First-principles data

According to PBEsol, MgZn5S3Se3 (Pm) has a crystallographic density Dx of 4.441 g/cm3, an average nearest-neighbor distance of 2.368 angstrom, a cell parameter a of 6.786 angstrom, a cell length b of 3.915 angstrom, a c-axis lattice parameter of 9.631 angstrom and a lattice angle β of the conventional cell of 90.07 deg. At the PBEsol level, Ag₂YB₂C (I4/mmm) shows a crystallographic density Dx of 7.019 g/cm3, an average nearest-neighbor distance of 1.946 angstrom, a cell parameter a of 3.732 angstrom, a c-axis lattice parameter of 11.49 angstrom and an avg. NN distance at the Ag site (4 neighbors) of 2.349 angstrom. According to PBEsol, ideal β-cristobalite GeO2 (Fd-3m) has a crystallographic density Dx of 2.767 g/cm3. Experiment gives GeO2 (α) a density of 6.239 g/cm³. According to PBE+D3(BJ), WSSe (P6̄m2) has a crystallographic density Dx of 8.801 g/cm3, an average nearest-neighbor distance of 2.472 angstrom, a cell parameter a of 3.212 angstrom, a c-axis lattice parameter of 12.45 angstrom and an avg. NN distance at the W site (6 neighbors) of 2.472 angstrom. At the PBEsol level, NiCo₂Ru₃ (P3̄m1) shows a crystallographic density Dx of 11.07 g/cm3, an average nearest-neighbor distance of 2.409 angstrom, a cell parameter a of 4.067 angstrom, a c-axis lattice parameter of 5.023 angstrom and an avg. NN distance at the Ru site (8 neighbors) of 2.524 angstrom. According to PBE, PdMn₃N (P4̄m2) has a crystallographic density Dx of 7.804 g/cm3, an average nearest-neighbor distance of 2.110 angstrom, a cell parameter a of 3.950 angstrom, a c-axis lattice parameter of 3.891 angstrom and an avg. NN distance at the Pd site (12 neighbors) of 2.780 angstrom. At the PBEsol level, cubic niobium monocarbide shows a crystallographic density Dx of 7.937 g/cm3, an average nearest-neighbor distance of 2.222 angstrom, a cell parameter a of 4.445 angstrom and an avg. NN distance at the Nb site (6 neighbors) of 2.222 angstrom. In the lab, it shows a density of 7.76 g/cm³ (NaCl type) and a = 4.47 Å (face centered cubic). At the PBE level, PbSnTeSe (Cm) shows a crystallographic density Dx of 7.021 g/cm3, an average nearest-neighbor distance of 3.067 angstrom, a cell parameter a of 7.740 angstrom, a cell length b of 4.465 angstrom, a c-axis lattice parameter of 14.80 angstrom and a lattice angle β of the conventional cell of 99.98 deg. At the PBE level, cubic perovskite PTO shows a crystallographic density Dx of 8.082 g/cm3, an average nearest-neighbor distance of 2.146 angstrom, a cell parameter a of 3.964 angstrom and an avg. NN distance at the Ti site (6 neighbors) of 1.982 angstrom. Experiment gives PbTiO3 (Pm-3m) a = 3.97 Å (cubic). Experiment gives PbTiO3 (tetragonal, P4mm) a density of 7.95 g/cm³ (single crystal, 293 K). At the r2SCAN level, ZnMg₃Te₄ (P4̄3m) shows a crystallographic density Dx of 4.155 g/cm3, an average nearest-neighbor distance of 2.720 angstrom, a cell parameter a of 6.377 angstrom and an avg. NN distance at the Mg site (4 neighbors) of 2.790 angstrom. According to PBEsol, HfNb2CN2 (C2) has a crystallographic density Dx of 10.16 g/cm3 and an average nearest-neighbor distance of 2.194 angstrom. According to PBE, gold has a crystallographic density Dx of 17.97 g/cm3, an average nearest-neighbor distance of 2.952 angstrom, a cell parameter a of 4.175 angstrom and an avg. NN distance at the Au site (12 neighbors) of 2.952 angstrom. Experimentally, it has a density of 19.28 g/cm³ (fcc, 293 K, X-ray diffraction) and a = 4.07 Å (cubic). According to PBE, rhombohedral Al4C3 (R-3m) has a crystallographic density Dx of 2.931 g/cm3, an average nearest-neighbor distance of 1.974 angstrom, a cell parameter a of 3.354 angstrom, a c-axis lattice parameter of 25.12 angstrom and an average Al-site bond length (first coordination sphere) of 2.052 angstrom. When it is measured, the density is 2.95 g/cm³ (D71) and a = 3.325, c = 24.94 Å (rhombohedral). At the r2SCAN level, Cd₂SeTe (R3m) shows a crystallographic density Dx of 5.596 g/cm3, an average nearest-neighbor distance of 2.705 angstrom, a cell parameter a of 4.490 angstrom, a c-axis lattice parameter of 22.00 angstrom and a d_min(Cd–any atom) of 2.655 angstrom. At the PBE level, WRb₂Cl₆ (Fm3̄m) shows a crystallographic density Dx of 3.555 g/cm3, an average nearest-neighbor distance of 2.658 angstrom, a cell parameter a of 10.20 angstrom and an average Cl-site bond length (first coordination sphere) of 2.387 angstrom. Measurements on it find a = 10.02 Å (synchrotron powder X-ray diffraction). According to PBEsol, CsCl-type RuSi (Pm-3m) has a crystallographic density Dx of 8.698 g/cm3, an average nearest-neighbor distance of 2.521 angstrom, a cell parameter a of 2.911 angstrom and an avg. NN distance at the Si site (8 neighbors) of 2.521 angstrom. Experimentally, it has a density of 8.5 g/cm³ (β, B2) and a = 2.909 Å (CsCl type). At the PBEsol level, indium(III) arsenide shows a crystallographic density Dx of 5.587 g/cm3, an average nearest-neighbor distance of 2.636 angstrom, a cell parameter a of 6.087 angstrom and a d_min(In–any atom) of 2.636 angstrom. As measured, it has a density of 5.667 g/cm³ (cubic, 300 K) and a = 6.04 Å (zincblende, 293 K). According to PBEsol, NaBCl4 (Cmcm) has a crystallographic density Dx of 2.013 g/cm3, an average nearest-neighbor distance of 2.024 angstrom, a cell parameter a of 8.839 angstrom, a cell length b of 7.137 angstrom, a c-axis lattice parameter of 9.186 angstrom and an average Cl-site bond length (first coordination sphere) of 1.854 angstrom. At the PBE level, Ca2Ga2O5 (Ima2) shows a crystallographic density Dx of 4.422 g/cm3, an average nearest-neighbor distance of 1.992 angstrom, a cell parameter a of 14.69 angstrom, a cell length b of 5.644 angstrom, a c-axis lattice parameter of 5.428 angstrom and an average Ga-site bond length (first coordination sphere) of 1.966 angstrom. At the PBEsol level, TaNb2C3 (P-3m1) shows a crystallographic density Dx of 10.14 g/cm3, an average nearest-neighbor distance of 2.217 angstrom, a cell parameter a of 3.144 angstrom, a c-axis lattice parameter of 7.705 angstrom and an avg. NN distance at the C site (6 neighbors) of 2.223 angstrom. At the PBE level, Ba2SrSn3O9 (P-3m1) shows a crystallographic density Dx of 6.615 g/cm3, an average nearest-neighbor distance of 2.249 angstrom, a cell parameter a of 5.890 angstrom, a c-axis lattice parameter of 7.206 angstrom and an avg. NN distance at the Sn site (6 neighbors) of 2.082 angstrom. According to PBE+D3(BJ), Sn4Se5S3 (P3m1) has a crystallographic density Dx of 5.496 g/cm3, an average nearest-neighbor distance of 2.652 angstrom, a cell parameter a of 7.539 angstrom and a c-axis lattice parameter of 5.928 angstrom. According to PBEsol, silicon diselenide (I4̄2d) has a crystallographic density Dx of 4.048 g/cm3, an average nearest-neighbor distance of 2.294 angstrom, a cell parameter a of 5.800 angstrom, a c-axis lattice parameter of 9.072 angstrom and an avg. NN distance at the Se site (2 neighbors) of 2.294 angstrom. In the lab, SiSe2 (Ibam) shows a density of 3.65 g/cm³. According to PBE+D3(BJ), AlB₅As₆ (Amm2) has a crystallographic density Dx of 3.950 g/cm3, an average nearest-neighbor distance of 1.983 angstrom, a cell parameter a of 7.026 angstrom, a cell length b of 3.458 angstrom, a c-axis lattice parameter of 18.36 angstrom and an average As-site bond length (first coordination sphere) of 1.981 angstrom. According to PBE, Ge₃SSeTe (Imm2) has a crystallographic density Dx of 5.227 g/cm3, an average nearest-neighbor distance of 2.657 angstrom, a cell parameter a of 3.972 angstrom, a cell length b of 5.761 angstrom, a c-axis lattice parameter of 12.68 angstrom and an avg. NN distance at the Ge site (6 neighbors) of 2.909 angstrom. According to r2SCAN, dititanium nitride (R3̄m) has a crystallographic density Dx of 4.857 g/cm3, an average nearest-neighbor distance of 2.075 angstrom, a cell parameter a of 3.013 angstrom, a c-axis lattice parameter of 14.32 angstrom and an avg. NN distance at the Ti site (3 neighbors) of 2.075 angstrom. In the lab, Ti2N (P42/mnm) shows a density of 4.913 g/cm³ (X-ray density). According to LDA, InY₃N₄ (Pm3̄m) has a crystallographic density Dx of 6.653 g/cm3, an average nearest-neighbor distance of 2.390 angstrom, a cell parameter a of 4.780 angstrom and an avg. NN distance at the Y site (6 neighbors) of 2.390 angstrom. At the PBE level, WO3 (Pm-3m) shows a crystallographic density Dx of 6.829 g/cm3, an average nearest-neighbor distance of 1.917 angstrom, a cell parameter a of 3.834 angstrom and a d_min(W–any atom) of 1.917 angstrom. Experiment gives it a = 3.772 Å (powder). Experiment gives WO3 (P21/c) a density of 7.16 g/cm³. At the rev-vdW-DF2 level, VCoN₂Cl₂ (P6̄m2) shows a crystallographic density Dx of 3.811 g/cm3, an average nearest-neighbor distance of 2.033 angstrom, a cell parameter a of 3.176 angstrom, a c-axis lattice parameter of 10.42 angstrom and an avg. NN distance at the Co site (6 neighbors) of 2.394 angstrom. At the r2SCAN level, Al₂SrB₂O₇ (R32) shows a crystallographic density Dx of 2.726 g/cm3, an average nearest-neighbor distance of 1.548 angstrom, a cell parameter a of 4.910 angstrom, a c-axis lattice parameter of 24.09 angstrom and an avg. NN distance at the Sr site (6 neighbors) of 2.556 angstrom. In the lab, it shows a = 4.904, c = 23.935 Å (diffraction). According to PBE+D3(BJ), GaAlNAs (P6̄m2) has a crystallographic density Dx of 3.879 g/cm3, an average nearest-neighbor distance of 2.137 angstrom, a cell parameter a of 3.701 angstrom and an avg. NN distance at the Ga site (3 neighbors) of 2.137 angstrom. At the PBE level, ZrCrS2 (Pmm2) (remark: not the ground state) shows a crystallographic density Dx of 5.351 g/cm3, an average nearest-neighbor distance of 2.530 angstrom, a cell parameter a of 3.334 angstrom, a cell length b of 3.365 angstrom, a c-axis lattice parameter of 5.735 angstrom and an avg. NN distance at the Cr site (6 neighbors) of 2.507 angstrom.